Computed values

crystal	symmetry	system	method	remark	result	observed
Ge2SiC	Pmm2	-	DFT-PBE	-	electronic DOS in a window of about ±0.4 eV centered on the Fermi energy 0.231 states/eV per atom	-
cotunnite-type CaH2(010)	Pnma	slab thickness = 5.3 Å	PBE0@PBE	-	calculated band gap 4.73 eV	-
TaW6	C2/m	(001) surface, 21.0 Å film	DFT-PBEsol	-	average distance from each atom to its closest neighbor 2.693 Å; slab thickness d between the centres of the outermost atoms 19.67 Å; min. internuclear distance 2.590 Å	-
HfTiSi4(110)	F222	slab thickness = 6.4 Å	RPBE	doubtful	E_vac − EF 3.73 eV	-
In2Ga2As3Sb	R3m	-	PET-MAD-S 1.6 (machine-learned potential)	-	lowest zone-center optical phonon frequency (negative if imaginary) 37.76 cm^-1	-
wurtzite GaP(11-20)	P63mc	slab thickness = 7.8 Å	MS2	-	conduction band minimum below the vacuum level 3.77 eV	GaP (F-43m): electron affinity 3.61 eV
L21 FeCo2Ge(110)	-	slab thickness = 4.0 Å	DFT-PBEsol	-	spin polarization near EF -41.70 %; largest local magnetic moment (spin contribution) 2.848 μB	-
Li2Fe2CS	P4mm	neutral O interstitial defect (O_{i}), supercell of 24 atoms	DFT-PBE	-	electronic DOS in a window of about ±0.4 eV centered on the Fermi energy 0.487 states/eV per atom	-
HfSSe	Cm	-	PBE+D3(BJ)	-	mean atomic volume 23.0 Å³/atom	-
HfSnO4(100)	P-421m	slab thickness = 9.7 Å	HSE06@PBE	-	calculated direct gap Eg,dir 4.000 eV	-
Si2CSn	Cm	-	DFT-r2SCAN	-	electronic DOS in a window of about ±0.4 eV centered on the Fermi energy 0.207 states/eV per atom	-
In4N3Sb	Pmm2	-	DFT (LDA)	-	ΔEf -0.08 eV per atom	-
TiSi	Cmmm	Zr dopant on a Ti site (Zr_{Ti}), substituted fraction x = 1/16	DFT-PBE	-	a 3.664 Å; cell parameter along the b axis 4.248 Å; unit-cell parameter c 3.815 Å; ⟨d⟩ from the doped site to its 12 NNs 2.844 Å; atomic volume change ΔΩ/Ω0 1.561 %	-
Pt2Si	I4/mmm	-	LDA (VWN)	-	electronic DOS in a window of about ±0.4 eV centered on the Fermi energy 0.269 states/eV per atom	-
B2AsSb(11-20)	R3m	slab thickness = 3.5 Å	PBE+D4	-	E_surf 1.19 J m⁻²	-
HfNbCN	P4/mmm	neutral Hf vacancy (V_{Hf}), +1.5% biaxial strain in the (001) plane of the ordered structure, 32-atom supercell, referenced to the pure elements	SevenNet-l3i5 (machine-learned potential)	-	defect formation enthalpy ΔHf 4.16 eV	-
Ti4C3N	R-3m	(11-20) surface, 4.6 Å film	DFT-PBE	-	E_surf 3.53 J m⁻²	-
InVSe4	Pmn21	sheet, 1 monolayer	PBE+D3(BJ)	-	average distance from each atom to its closest neighbor 2.496 Å; thickness between the outermost atoms 3.266 Å; a 3.470 Å; cell parameter along the b axis 6.578 Å	-
Cu3SbSe4	I-42m	neutral Cu-on-Sb antisite (Cu_{Sb}), 32-atom cell, chemical potentials of the pure elements	DFT-r2SCAN	-	defect formation enthalpy ΔHf 0.37 eV	-
Sc2InAlN4	C2/m	-	DFT-PBE	-	mean atomic volume 11.2 Å³/atom	-
Sr2ZnWO6	P21/c	-	DFT-PBE	-	calculated band gap 2.97 eV	-
FeS	P4/nmm	-	PBE+D3(BJ)	-	mean atomic volume 15.4 Å³/atom	volume 16.98 Å³/atom (diffraction)
MgZnO2(110)	P4/mmm	slab thickness = 6.4 Å	DFT-PBE	-	E_surf 0.71 J m⁻²	-
AlSb	Cmc21	Mg dopant on an Al site (Mg_{Al}), +0.5% (11-20) epitaxial strain, dopant fraction 1/16	DFT (LDA)	-	calculated widest gap in the density of states around EF 0.950 eV; calculated energy separation between the highest filled and lowest empty states 0.000 eV	undoped AlSb (phase not stated): band gap 1.65 eV (77 K, indirect)